With r2SCAN, we obtain for PbTiO2Te (I4mm) (at 20 GPa) an electronic density of states near the Fermi level (within about 0.2 eV) of 0.200 states/eV per atom.
With PBEsol, we obtain for InGaS₃ (No. 12) (under biaxial strain of +0.5% in the (001) plane) a total energy per atom referenced to zero strain of 0.335 meV/atom and a mean in-plane stress σ∥ (positive = tensile) of 0.675 GPa.
Calculations on PbAl₂TiO₆ (No. 121) with PBEsol yield a V/N of 10.0 Å³/atom.
With PBEsol, we obtain for HfPdNi2Ge2 (P4mm) an electronic density of states near the Fermi level (within about 0.2 eV) of 0.994 states/eV per atom.
As measured, unstrained CaCl2 (Pnnm) has a volume of 28.09 Å³/atom (diffraction). Calculations on hydrophilite (calcium chloride) (under biaxial strain of -1% in the (100) plane) with PBEsol yield a V/N of 27.3 Å³/atom.
With PET-MAD-S 1.6 (machine-learned potential), we obtain for α-cesium lead bromide a ΔHf of -1.60 eV/atom.
Calculations on W₃VS₈ (No. 44) (uniaxial strain ε = +0.5% along [100]) with GFN1-xTB (tight binding) yield a V/N of 16.6 Å³/atom.
When MnCO3 (R-3c) is measured, the density is 3.6992 g/cm³ (rhodochrosite, X-ray) and a = 4.773, c = 15.642 Å (295 K, diffraction). With r2SCAN, we obtain for rhodochrosite (manganese carbonate) (No. 167) (remark: not the ground state) a density of 3.723 g/cc, a ⟨dNN⟩ of 1.471 Å, an a-axis length of 4.780 Å, a unit-cell edge length c of 15.54 Å and an average Mn-site bond length (6 nearest neighbors) of 2.188 Å.
Calculations on PbZrO₂Se (No. 123) (at 5 GPa) with PBEsol (remark: without LO-TO splitting) yield a highest Γ-point phonon frequency of 456 cm⁻¹.
With PBE, we obtain for Pb₂SeTe (No. 166) a V/N of 32.9 Å³/atom.
Calculations on orthorhombic perovskite BTO (under biaxial strain of -2.4% in the (001) plane) with PBEsol yield a total energy per atom referenced to zero strain of 17.91 meV/atom and a mean in-plane stress σ∥ (positive = tensile) of -9.523 GPa.
With PBE+D3(BJ), we obtain for BiSbSe₂Te (No. 160) a ΔHf of -0.28 eV/atom.